{"compound": "Nb2VFe5B2", "space_group": "P4/mbm", "method": "r²SCAN", "cell volume per atom [Å³ per atom]": 11.0}
{"compound": "MgNaSbTe3", "space_group": "P21/m", "method": "r2SCAN+rVV10", "cell volume per atom [Å³ per atom]": 32.8}
{"compound": "intermetallic SrCa2YAu4", "space_group": "R-3m", "method": "r²SCAN", "cell volume per atom [Å³ per atom]": 24.3}
{"compound": "Cs4HBr2F", "space_group": "P2/m", "method": "r2SCAN+rVV10", "cell volume per atom [Å³ per atom]": 36.5}
{"compound": "intermetallic La2YCu9", "space_group": "R-3m", "method": "r²SCAN", "cell volume per atom [Å³ per atom]": 16.3}
{"compound": "intermetallic NiCuAu2", "space_group": "Cmmm", "method": "r²SCAN", "cell volume per atom [Å³ per atom]": 14.2}
{"compound": "CaGeNNi2", "space_group": "Cmcm", "method": "r²SCAN", "cell volume per atom [Å³ per atom]": 13.6}
{"compound": "potassium promethium oxide (KPmO2)", "space_group": "R-3m", "method": "r²SCAN", "cell volume per atom [Å³ per atom]": 17.4}
{"compound": "C10H16N10S2Zn", "space_group": "C2/c", "method": "r2SCAN+rVV10", "cell volume per atom [Å³ per atom]": 11.2}
{"compound": "intermetallic Hf2Pt9Ag", "space_group": "P4/mmm", "method": "r²SCAN", "cell volume per atom [Å³ per atom]": 15.9}
{"compound": "BrMoSe4", "space_group": "P-1", "method": "r2SCAN+rVV10", "cell volume per atom [Å³ per atom]": 25.4}
{"compound": "In6IBr5", "space_group": "C2/m", "method": "r2SCAN+rVV10", "cell volume per atom [Å³ per atom]": 33.9}
{"compound": "YRh2Ga2", "space_group": "I4/mmm", "method": "r²SCAN", "cell volume per atom [Å³ per atom]": 17.6}
{"compound": "intermetallic Zr3Zn3Ga", "space_group": "Imm2", "method": "r²SCAN", "cell volume per atom [Å³ per atom]": 18.1}
{"compound": "rubidium yttrium bismuth telluride (Rb2YBiTe4)", "space_group": "P2/m", "method": "r2SCAN+rVV10", "cell volume per atom [Å³ per atom]": 37.6}
{"compound": "MgIr5Al4", "space_group": "P4/mmm", "method": "r²SCAN", "cell volume per atom [Å³ per atom]": 13.6}
{"compound": "intermetallic SrZn2Al", "space_group": "Pnma", "method": "r²SCAN", "cell volume per atom [Å³ per atom]": 22.3}
{"compound": "C8H8Cl2N4", "space_group": "P-1", "method": "r2SCAN+rVV10", "cell volume per atom [Å³ per atom]": 10.3, "observed": "volume = 10.74 Å³/atom (120 K, diffraction)"}
{"compound": "silver niobium fluoride (AgNbF6)", "space_group": "P42/mcm", "method": "r²SCAN", "cell volume per atom [Å³ per atom]": 14.6}
{"compound": "strontium cobalt tantalum oxide (Sr3Co2TaO9)", "space_group": "C2", "method": "r2SCAN+U", "cell volume per atom [Å³ per atom]": 12.1}
{"compound": "KSi2P3", "space_group": "C2/c", "method": "r²SCAN", "cell volume per atom [Å³ per atom]": 22.6, "observed": "volume = 22.44 Å³/atom (296 K, diffraction)"}
{"compound": "Li2CdGe", "space_group": "Fm-3m", "method": "r²SCAN", "cell volume per atom [Å³ per atom]": 16.2}
{"compound": "KCuVCl6", "space_group": "C2", "method": "r2SCAN+U+rVV10", "cell volume per atom [Å³ per atom]": 25.5}
{"compound": "cesium rubidium calcium phosphide (CsRbCa2P2)", "space_group": "P4mm", "method": "r2SCAN+rVV10", "cell volume per atom [Å³ per atom]": 33.3}